Simulation summary

Experimentally, unstrained GeO2 (rutile, P42/mnm) has a band gap of 4.68 eV. rutile GeO₂ (+2.25% shear strain between [100] and [001]) was studied in DFT-LDA, where its calculated smallest direct gap equals 1.268 eV.
Measurements on unstrained AgI (P6mm) find a volume of 34.45 Å³/atom (diffraction). rock-salt AgI (-0.8% biaxial strain in the (001) plane) was studied in PET-OMAD-S+D3(BJ) (machine-learned potential), where its volume equals 25.3 Å³/atom.